Computed values

Within r2SCAN+D3(BJ), TaMo3Se7Te in P3m1 is found to have a density of states within about 0.4 eV of the Fermi level of 0.225 states/eV per atom.
Within r2SCAN+rVV10, platinum incorporated on the tantalum sublattice in γ′-Co₃Ta (1/8 substitution) is found to have a density of states within about 0.4 eV of the Fermi level of 0.705 states/eV per atom, a spin polarisation near the Fermi level of -76.55 %, a net spin moment of the cell of 18.92 μB and a largest spin moment on one atom of 1.184 μB.
Neutral antisite aluminum on the tantalum sublattice in monoclinic Al₃C₃Hf₄Ta₂ in C2/c (supercell size: 24 atoms) was studied in GGA-PBEsol, where its density of states within about 0.4 eV of the Fermi level equals 0.347 states/eV per atom.
Within v2-sregTM, a neutral O vacancy in Sc3GaO in Pm-3m (40-atom cell) is found to have a density of states within about 0.4 eV of the Fermi level of 0.704 states/eV per atom.
Within DFT-LDA, cadmium incorporated on the calcium sublattice in tetragonal C₂CaCoFe in I4̄m2 (1/5 substitution) is found to have a density of states within about 0.4 eV of the Fermi level of 0.414 states/eV per atom.
Within GGA-PBEsol, Co substituting for Ge in FeGe2 in I4/mcm (1 in 16) is found to have a density of states within about 0.4 eV of the Fermi level of 0.624 states/eV per atom, a spin polarisation near the Fermi level of -31.43 %, a net spin moment of the cell of 10.63 μB and a largest spin moment on one atom of 1.335 μB.
Ir substituting for Co (site 7 of 7) in Fe5Co7 in P3m1 (4.76% Ir) was studied in GGA-PBEsol (remark: doubtful), where its density of states within about 0.4 eV of the Fermi level equals 1.376 states/eV per atom, its spin polarisation near the Fermi level equals -4.92 %, its net spin moment of the cell equals 41.97 μB and its largest spin moment on one atom equals 2.169 μB.
Experimentally, Fe3Sn (P63/mmc) has an ordered moment of 2.27 μB (single crystal, for Fe, 2 K, SQUID saturation magnetisation per Fe). Within HSE, hexagonal Fe₃Sn in P6₃/mmc is found to have a density of states within about 0.4 eV of the Fermi level of 0.334 states/eV per atom, a spin polarisation near the Fermi level of -26.56 % and a largest spin moment on one atom of 2.933 μB.
Within r2SCAN+rVV10, lead incorporated on the gallium sublattice in tetragonal Al₂Co₃Ga in P4/mmm (1/4 substitution) is found to have a density of states within about 0.4 eV of the Fermi level of 0.426 states/eV per atom, a spin polarisation near the Fermi level of 18.35 %, a net spin moment of the cell of 4.16 μB and a largest spin moment on one atom of 0.691 μB.
Within AM05, triclinic C₁₀N₂O₃Zr₁₅ in P1̄ (two solute atoms far from each other) is found to have a density of states within about 0.4 eV of the Fermi level of 0.305 states/eV per atom.
Arsenic incorporated on the antimony sublattice in tetragonal LaSbSn₂ in P4/mmm (1/8 substitution) was studied in HISS, where its density of states within about 0.4 eV of the Fermi level equals 0.467 states/eV per atom.
Arsenic incorporated on the sulfur sublattice (8-fold site) in tetragonal NpS₂ in P4/nmm (1/16 substitution) was studied in GGA-PBEsol, where its density of states within about 0.4 eV of the Fermi level equals 1.852 states/eV per atom, its spin polarisation near the Fermi level equals 89.89 %, its net spin moment of the cell equals 28.93 μB and its largest spin moment on one atom equals 3.299 μB.
A neutral O vacancy (next to 2 Nb) in Ca2Nb3O8 in C2/m (26-atom cell) was studied in HSE, where its density of states within about 0.4 eV of the Fermi level equals 0.048 states/eV per atom.
Within HSE, a neutral vacancy on the zinc sublattice (site 1 of 2) in orthorhombic Sc₂SiZn₃ in Fmmm (supercell size: 36 atoms) is found to have a density of states within about 0.4 eV of the Fermi level of 0.415 states/eV per atom.
A neutral Ge interstitial in Y2Zn6Ge3 in P31m (33-atom cell) was studied in DFT-LDA, where its density of states within about 0.4 eV of the Fermi level equals 0.237 states/eV per atom.
Nickel incorporated on the palladium sublattice in a sheet of FeO₆Pd₂ (1/8 substitution) was studied in GGA-PBEsol, where its density of states within about 0.4 eV of the Fermi level equals 0.395 states/eV per atom, its spin polarisation near the Fermi level equals -97.21 %, its net spin moment of the cell equals 8 μB and its largest spin moment on one atom equals 1.680 μB.
Within HSE, cadmium incorporated on the silver sublattice in tetragonal AgCLa₂Ru in P4/mmm (1/6 substitution) is found to have a density of states within about 0.4 eV of the Fermi level of 0.402 states/eV per atom.
Within HSEsol, hexagonal GaHf₅Sb₃ in P6₃/mcm is found to have a density of states within about 0.4 eV of the Fermi level of 0.318 states/eV per atom.
Neutral hydrogen at an interstitial site in tetragonal AlSn₂Y in P4/mmm (supercell size: 32 atoms) was studied in r²SCAN, where its density of states within about 0.4 eV of the Fermi level equals 0.408 states/eV per atom.
Within BLYP, cubic Al₂Fe in Fd3̄m is found to have a density of states within about 0.4 eV of the Fermi level of 0.628 states/eV per atom.
Neutral antisite aluminum on the rhodium sublattice in tetragonal AlRh₂Ta in I4/mmm (supercell size: 32 atoms) was studied in GGA-PBEsol, where its density of states within about 0.4 eV of the Fermi level equals 0.535 states/eV per atom.
Within optB88-vdW, Re substituting for Ni in NiSi2 in Fm-3m (1 in 8) is found to have a density of states within about 0.4 eV of the Fermi level of 0.287 states/eV per atom.
Within GGA-PBEsol, palladium incorporated on the hafnium sublattice in NaCl-type CHf (12.5% Pd doping) is found to have a density of states within about 0.4 eV of the Fermi level of 0.162 states/eV per atom.
Within r²SCAN, Pd6BC in P312 is found to have a density of states within about 0.4 eV of the Fermi level of 0.394 states/eV per atom, a shear modulus (Hill average) of 53.31 GPa, a Young's modulus (Hill average) of 146.3 GPa, an energy of mixing from Pd3B and Pd3C in the P6322 structure of 0.002 meV/atom, a Poisson's ratio (Hill average) of 0.372 and a longitudinal speed of sound in a polycrystal of 5.019 km/s.